Simulation summary

Calculations on a 2D sheet of SnS$_2$ (stannic sulfide) (+3% in-plane biaxial strain) with r2SCAN yield an electron effective mass of 0.40 mₑ.

Calculations on BiSbSe2Te (R3m) with PBE0 (remark: doubtful: the step to a band edge, which was taken from another method's bands, may not hold here) yield a calculated lowest direct bandgap of 0.579 eV. As measured, BiSbSe2Te (tetradymite solid solution, R-3m) has a band gap of 0.3 eV (77 K, scanning tunneling spectroscopy).

With PBE, we obtain for CeZr (R-3m) (+1.5% biaxial strain in the (0001) plane) a cell volume per atom of 25.9 Å³ per atom.

Calculations on BMn$_3$N$_3$ (P4/mmm) with rVV10 yield a net spin moment of 1.37 μ_B/atom.